Simulation summary

CdZnSSe in P3m1, on the lattice of HgZnSSe by r2SCAN meta-GGA -> lowest zone-centre optic mode frequency (negative when imaginary) 49.95 cm-1
HfSiC2 in P3m1, trigonal, P3m1 ordering, 38% unlike pairs by GGA-PBE (remark: doubtful: it includes the strain energy of another functional's geometry) -> relative energy vs. the P3m1 ordering with 25% heteroatomic pairs 24.48 meV/atom
CrGe9O20 in C2/m, monoclinic by PBE+U -> heat of formation -2.06 eV per atom
ZnSbCoO4 in P4322, tetragonal by PBE+U -> theoretical gap between occupied and unoccupied bands at the sampled k-points (may overestimate the band gap, reported as 0 below 0.1 eV) 0.00 eV
AlScYN3 in P3m1, trigonal, +2.4% uniaxial deformation along [1-100] by DFT-LDA (remark: without LO-TO splitting) -> highest-frequency Γ mode without LO–TO splitting 666 cm-1
AlCl3, free-standing 2D crystal, in-plane strain: +3%, biaxial by PW91 -> strain energy per atom 8.439 meV/atom, mean in-plane 2D stress (positive = tensile) 1.455 N/m
CuCo in R-3m, rhombohedral by MACE-MPA-0 (machine-learned potential) (remark: without LO-TO splitting) -> highest-frequency Γ mode without LO–TO splitting 251 cm-1
CoIr in Pm, monoclinic, under biaxial strain of -1% in the (010) plane by PET-OMat-S (machine-learned potential) -> atomic volume 12.7 A^3/atom
W2Ta3 in Fmmm, -2% uniaxial strain along [100] by r2SCAN+D3(BJ) -> electronic density of states near the Fermi level (within about 0.2 eV) 0.828 states/eV per atom
Al2PBr in R-3m, rhombohedral by DFT-LDA -> theoretical band gap 0.00 eV
Pt2In3Ga in P-4m2, +2% uniaxial strain along [100] by DFT-LDA -> electronic density of states near the Fermi level (within about 0.2 eV) 0.385 states/eV per atom, strain energy per atom 1.057 meV/atom, uniaxial tensile stress (negative in compression) 1.162 GPa
NiFeN in P4/mmm, tetragonal, +1.5% biaxial strain in (001), no Poisson relaxation by GGA-PBE -> nearest-neighbor distance averaged over all atoms 1.912 Å, shortest Ni nearest-neighbour distance 1.862 Å, distance from Ni to its farthest first-shell neighbor 1.862 Å
zinc-blende ZnS in F-43m by GGA-PBEsol -> lattice parameter along the a axis 5.361 Å, mass per unit volume 4.201 g/cm3, nearest-neighbor distance averaged over all atoms 2.321 Å [experiment: a = 5.41 Å (cubic, 300 K), density = 4.1 g/cm³ (β (cubic), theoretical density)]
alpha-AlF3 in R-3c, rhombohedral by PBE+D3(BJ) -> mean clamped-ion dielectric constant 1.935, n∞ (orientational average) 1.391, linear birefringence (e-ray index minus o-ray index) 0.001 [experiment: refractive index = 1.38 (at 589 nm)]
Ga3TeSeS, free-standing 2D crystal, in-plane strain: +1.5%, biaxial by GGA-PBE -> CBM depth below vacuum 3.90 eV
Au2WS4 in P-42m, +1.5% uniaxial strain along [110] by PET-OMat-S+D3(BJ) (machine-learned potential) -> strain energy per atom 0.744 meV/atom, uniaxial tensile stress (negative in compression) 0.593 GPa
cubic LaAlO3 in Pm-3m by GGA-PBE -> effective mass of electrons 0.59 m_e
HfZrSr2O6 in P4/mbm, tetragonal by GGA-PBE (remark: doubtful) -> harmonic mean of the directional hole effective masses 2.507 m_e
HfCo2Si2 in I4/mmm, tetragonal by GGA-PBEsol -> electronic density of states near the Fermi level (within about 0.2 eV) 0.493 states/eV per atom
RbCsGeI6 in F-43m, cubic by HSE03 -> theoretical band gap 0.00 eV
Ta2LuYO8 in P2, monoclinic by r2SCAN meta-GGA -> lattice parameter along the a axis 5.094 Å, unit-cell edge length b 5.445 Å, c 5.281 Å, mass per unit volume 8.597 g/cm3, nearest-neighbor distance averaged over all atoms 1.975 Å, conventional unit cell angle β 96.30 degrees
CoFeLa2Si2 in P-4m2, tetragonal by GGA-PBEsol (remark: doubtful: the average over energy may be far from the value at the Fermi level itself, and can even change the other way) -> electronic density of states near the Fermi level (within about 0.2 eV) 0.482 states/eV per atom
hexagonal close-packed Ir, external pressure of 10 GPa by GFN1-xTB (tight binding) -> atomic volume 14.8 A^3/atom [experiment: Ir (Fm-3m) at ambient pressure: volume = 14.15 Å³/atom (diffraction)]
Nb4AsP3 in C2, monoclinic by GGA-PBEsol -> theoretical band gap 0.00 eV